DFT results

Crystal; Symmetry; Case; Theory; Remark; Result; experiment
Sn2Te3Zn; P-3m1; -; SevenNet-0 (machine-learned potential); -; "C11 37.73 GPa; C12 50.20 GPa; C13 35.25 GPa; C33 65.74 GPa; C44 7.35 GPa"; -
HfS3Se3W2; -; 2D form, in-plane strain: +1.5%, biaxial; r²SCAN; doubtful; valence band maximum below the vacuum level 5.89 eV; -
Mg5S4Se; Imm2; -; GGA-PBEsol; -; formation energy from the elements -1.37 eV/atom; -
La2MoN4Ti; P-6m2; -; PET-MAD-S 1.6 (machine-learned potential); without LO-TO splitting; ω_max(Γ) 701 cm^-1; -
Ba2LaNbO6; C2/m; -; GGA-PBE; -; lowest Γ-point phonon frequency excluding acoustic modes (imaginary reported as negative) 59.95 cm^-1; -
CuS2Ta; P6_3mc; (0001) in-plane biaxial strain of +1.5%; LDA; -; average DOS within approximately ±0.2 eV of the Fermi level 0.047 states/eV per atom; -
MgPdF4; Cmmm; +1% biaxial strain in the (010) plane; GGA-PBE; -; calculated energy band gap 0.00 eV; -
AgAl5Cu; P-6m2; -; SevenNet-0 (machine-learned potential); without LO-TO splitting; ω_max(Γ) 312 cm^-1; -
Al3GaO6; Cm; -; LDA; -; calculated smallest valence-to-conduction band gap at the same k-point 3.602 eV; Al3GaO6 (alloy, R-3c): band gap 7.88 eV (film, XPS energy-loss onset)
HfW2MoN4; P3m1; -; PET-MAD-S 1.6 (machine-learned potential); -; lowest Γ-point phonon frequency excluding acoustic modes (imaginary reported as negative) 89.29 cm^-1; -
RuRhAl2; P4/mmm; -; GGA-PBE; -; formation energy from the elements -0.89 eV/atom; -
GeO6SiZr; P2; at 5 GPa; GGA-PBE; -; "a-axis length 5.235 angstrom; length of lattice vector b 6.123 angstrom; cell parameter along the c axis 5.576 angstrom; D_calc 3.014 g cm⁻³; mean distance to the closest neighbouring atom 1.689 angstrom; shortest Ge–X distance (X in the first shell) 1.729 angstrom"; -
AgAuI2; P3m1; -; PET-OMAD-S (machine-learned potential); -; lowest Γ-point phonon frequency excluding acoustic modes (imaginary reported as negative) 16.94 cm^-1; -
Sn2GeSi; P-4m2; +1% uniaxial strain along [110], other dimensions held; r²SCAN; -; "strain energy Es 0.730 meV/atom; uniaxial stress (tension positive) 0.965 GPa"; -
Ca3SSe2; P-6m2; -; PBE+D3; -; "Voigt–Reuss–Hill shear modulus 31.89 GPa; Hill-averaged Young's modulus 79.56 GPa; C11 90.95 GPa; C12 33.03 GPa; C13 27.38 GPa"; -
CsCl-type AlIr; -; -; PET-MAD-S 1.6 (machine-learned potential); -; bulk modulus B 202 GPa; -